Calculated properties

LDA run on Ga4TeSe3 in P3m1 finished: volume = 24.8 Å³/atom
PBEsol run on rock-salt titanium nitride, biaxial ε∥ = -1%, (110) plane finished: density of states within about 0.2 eV of the Fermi level = 0.396 states/eV per atom, mean Fermi velocity = 7.406 10⁵ m/s, energy relative to the unstrained cell = 4.358 meV/atom, mean in-plane stress, positive in tension = -6.622 GPa
PBE run on rhombohedral Zr2Co2BiSb in #160 finished: volume = 19.5 Å³/atom
SCAN run on tetragonal Li2CaSiO4 (lithium calcium silicate) in #121 finished: mean electron effective mass = 0.50 m_e
PBEsol run on tetragonal MgZnO2 in #123, uniaxially strained by -3% along [110] finished: static dielectric constant = 17.0
PET-OMAD-S (machine-learned potential) run on monoclinic W5Mo2C7 in #8 finished: volume = 10.3 Å³/atom
GFN1-xTB (tight binding) run on anatase TiO2 in I41/amd, +3% biaxial strain in the (100) plane, other dimensions held (remark: doubtful) finished: hole mass (harmonic mean over directions) = 1.210 m_e; vs measured: unstrained TiO2 (anatase, I41/amd): hole mass 0.8 m_e
PBE run on Y2C2IBr, sheet, uniaxial Δa/a0 = -1%, with a the shortest lattice vector (remark: doubtful) finished: work function = 4.57 eV
r2SCANh run on La2TiO5 in Pnma finished: calculated band gap = 4.74 eV
PBEsol0 run on rhombohedral In2Ga3P5 in #160 finished: calculated smallest direct gap = 2.279 eV; vs measured: Ga0.6In0.4P (alloy, F-43m): band gap 1.85 eV (approximate, 30-35 nm film made by In ion implantation into GaP(111) and annealing)
r2SCAN run on tetragonal Al2AsSb in #123, under 2 GPa finished: lattice constant a = 3.883 Å, lattice constant c = 5.443 Å, density = 5.070 g/cm³, mean distance to the nearest neighbour = 2.722 Å, shortest distance from As to its first shell of neighbours = 2.722 Å, longest distance from As to its first shell of neighbours = 2.746 Å
PBE+D4 run on trigonal CdMgSSe in #156, uniaxially strained by +1% along [1-100] finished: hole mass (harmonic mean over directions) = 0.412 m_e
r2SCAN run on VS2 (vanadium disulfide), sheet, in-plane εxx = εyy = +3% finished: largest spin moment on one atom = 0.983 μB, energy relative to the unstrained cell = 22.15 meV/atom, mean in-plane stress, positive in tension = 3.808 N/m
PBEsol run on MoSeTe, sheet finished: work function = 4.64 eV
r2SCAN run on hexagonal BeReN2 in #194 finished: lattice constant a = 2.744 Å, lattice constant c = 10.16 Å, density = 11.19 g/cm³, mean distance to the nearest neighbour = 1.984 Å
PBEsol run on tetragonal TaWC2 in #123, biaxial ε∥ = -1.2%, (001) plane finished: lattice constant a = 3.073 Å, lattice constant c = 4.404 Å, density = 15.52 g/cm³, mean distance to the nearest neighbour = 2.173 Å, shortest distance from W to its first shell of neighbours = 2.173 Å, longest distance from W to its first shell of neighbours = 2.202 Å
PET-MAD-S 1.6 (machine-learned potential) run on rhombohedral Ge3N2 in #166 finished: lowest optical phonon at the zone centre (negative if imaginary) = -176.7 cm⁻¹
PBEsol run on tetragonal TaVN2 in #123 (remark: not the ground state; doubtful) finished: density = 11.18 g/cm³, mean distance to the nearest neighbour = 2.124 Å, lattice constant a = 3.015 Å, lattice constant c = 4.248 Å, mean distance from the V site to its 6 nearest neighbours = 2.129 Å
PBEsol run on trigonal Ag2ClBr in #156 finished: volume = 27.2 Å³/atom
MACE-MPA-0 (machine-learned potential) run on triclinic Na4CuPdF8 in #2, biaxial ε∥ = +0.8%, (100) plane finished: volume = 13.9 Å³/atom
PBEsol+SOC run on SnSSe, sheet, in-plane εxx = εyy = +6% finished: hole mass (harmonic mean over directions) = 1.929 m_e
PBE+D3(BJ) run on monoclinic MoReP2Cl2 in #8, biaxial ε∥ = -4.5%, (100) plane finished: volume = 16.5 Å³/atom
PBE run on orthorhombic LuFeB4 in #55 finished: formation energy = -0.66 eV/atom
LDA run on α-bismuth finished: volume = 33.4 Å³/atom; vs measured: volume 35.39 Å³/atom (diffraction)
r2SCAN run on tetragonal Au2ZnSnS4 in #121 finished: volume = 22.6 Å³/atom
r2SCAN run on trigonal CaMg2As2 in #164 finished: volume = 23.3 Å³/atom; vs measured: volume 23.26 Å³/atom (diffraction)
PBEsol run on t-hafnium oxide (remark: doubtful) finished: static dielectric constant = 61.4; vs measured: HfO2 (phase not stated): static permittivity 24
PBEsol run on rhombohedral FePt (iron platinum) in #166 finished: density of states within about 0.2 eV of the Fermi level = 0.759 states/eV per atom, mean Fermi velocity = 4.436 10⁵ m/s, spin polarisation near the Fermi level = -49.94 %, largest spin moment on one atom = 2.819 μB; vs measured: FePt (CuAuI type, P4/mmm): ordered moment 2.8 μB (for Fe, 300 K, atomically ordered)
MACE-MPA-0 (machine-learned potential) run on triclinic Na2H4NiSe2O10 in #2, biaxial ε∥ = +1%, (100) plane finished: volume = 11.4 Å³/atom
PBEsol run on tetragonal Ag2AlGaTe4 in #82 finished: volume = 29.9 Å³/atom
vdW-DF-C09 run on cubic Pt (platinum) in #225 finished: density of states within about 0.2 eV of the Fermi level = 1.790 states/eV per atom, mean Fermi velocity = 4.304 10⁵ m/s
PET-MAD-S 1.6 (machine-learned potential) run on hexagonal SrPtSb in #187, keeping the BaPtSb lattice (remark: without LO-TO splitting) finished: highest zone-center phonon frequency = 171 cm-1